Calculated properties

crystal; space group; case; method; remark; bulk elastic modulus [GPa]; measured
ScAu; Pm-3m; -; LDA; -; 128; -
magnesium zinc oxide MgZn2O3; P3m1; uniaxial strain ε = +0.5% along [0001]; GGA-PBEsol; -; 136; -
TiMo; Pm-3m; -; GGA-PBEsol; -; 185; -
zirconium vanadium carbide ZrVC2; P4/mmm; -; GGA-PBEsol; -; 259; -
MgAl2O4 spinel; Fd-3m; -; rigid-ion Morse (force field); -; 210; bulk modulus = 193 GPa (normal spinel, literature compression study)
rock salt calcium monosulfide; -; uniaxial strain ε = -1% along [001]; GGA-PBEsol; -; 64; CaS (oldhamite, Fm-3m): bulk modulus = 56.7 GPa (XRD under pressure)
B1 barium monoselenide; -; (001) biaxial strain, ε = +2%; GGA-PBEsol; -; 34; BaSe (Fm-3m): bulk modulus = 43 GPa (high-pressure x-ray diffraction)
hafnium tantalum boride Hf3TaB8; P6/mmm; -; PET-OMAD-S (machine-learned potential); -; 231; -
wurtzite GaN; P63mc; at 3 GPa; GGA-PBEsol; -; 203; GaN (hexagonal, P63mc) at ambient pressure: bulk modulus = 188 GPa
tin silicide Sn3Si5; P-4m2; -; PET-OMAD-S (machine-learned potential); -; 64; -
intermetallic Ti2AlCu; P4mm; -; GGA-PBEsol; -; 128; -
intermetallic Ta2CuAl; P4/mmm; -; GGA-PBEsol; -; 179; -
Ca4Te3Se; Pm-3m; -; PET-OMAD-S (machine-learned potential); -; 37; -
ZrCu2Zn; Fm-3m; -; GGA-PBEsol; -; 139; -
L10 PdAu; P4/mmm; -; PET-OMAD-S (machine-learned potential); -; 177; -
dimagnesium silicide; Fm-3m; -; GGA-PBEsol; -; 56; bulk modulus = 55 GPa (Voigt average from measured stiffnesses)
intermetallic Nb6InSn; Pm-3; -; PET-OMAD-S (machine-learned potential); doubtful: the cell is unstable against strain in DFT; 150; -
barium magnesium antimonide BaMg2Sb2; P-3m1; at the lattice parameters of BaMg2Bi2; PET-OMAD-S (machine-learned potential); -; 29; -
bcc wolfram; -; -; GGA-PBEsol; -; 326; bulk modulus = 310 GPa (soft)
intermetallic MgAgSn; F-43m; -; PET-OMAD-S (machine-learned potential); -; 60; -
scandium gallium aluminum nitride ScGa2AlN4; Cmmm; -; PET-OMAD-S (machine-learned potential); -; 218; -
WMoGe; R3m; -; r²SCAN; -; 198; -
intermetallic ScAg2Ga; Fm-3m; -; GGA-PBEsol; -; 106; -
cubic dilithium sulfide; -; external pressure of 10 GPa; PET-OMAD-S (machine-learned potential); -; 86; Li2S (Fm-3m) at ambient pressure: bulk modulus = 52 GPa
lithium zinc phosphide; F-43m; -; GGA-PBEsol; -; 71; -
rock-salt LiCl; Fm-3m; -; LDA; -; 41; bulk modulus = 31.9 GPa (isothermal, static compression)
chalcopyrite silver indium disulfide; I-42d; -; PET-OMAD-S (machine-learned potential); -; 61; bulk modulus = 54.1 GPa (chalcopyrite)
Ni2Ga3; P-3m1; -; GGA-PBEsol; -; 144; -
dipalladium silicide; Fm-3m; -; GGA-PBEsol; -; 182; -
scandium indium nitride Sc2InN3; Immm; -; GGA-PBEsol; -; 201; -
LiAg; P4/mmm; -; GGA-PBEsol; -; 50; -
B1 potassium hydride; -; -; GGA-PBEsol; -; 15; bulk modulus = 15.6 GPa (powder, high-pressure X-ray diffraction)